## Ba1 In2 (P4/nmm)
GGA-PBEsol results
calculated band gap: 0.00 eV

## S1 Se5 (P1)
rev-vdW-DF2 results
volume: 24.9 Å³/atom

## Al1 Lu1 O3 (Imma), +4.5% shear strain between [100] and [010]
r²SCAN results
calculated band gap: 5.33 eV

## Ge1 Mn2 Ni4 Zn1 (C2/m), -2.4% uniaxial strain along [001]
MACE-MPA-0 (machine-learned potential) results
volume: 12.1 Å³/atom

## β-NaS
GGA-PBE results
electron effective mass: 0.51 m_e

## Ni1 O1, nanosheet, +2.4% uniaxial strain in its plane, at right angles to a shortest lattice vector
WC results
density of states within about 0.2 eV of the Fermi level: 0.688 states/eV per atom
spin polarisation near the Fermi level: -39.69 %
largest spin moment on one atom: 0.868 μB

## Au5 Mn1 Y3 (R-3)
GGA-PBE results
magnetic moment: 0.45 μB/atom

## LiFeP2O7 (P21), spins alternating (001) planes
GGA-PBE results
calculated smallest direct gap: 1.316 eV
experiment: LiFeP2O7 (P21): optical gap 2.58 eV (single crystal, absorption edge in optical transmission)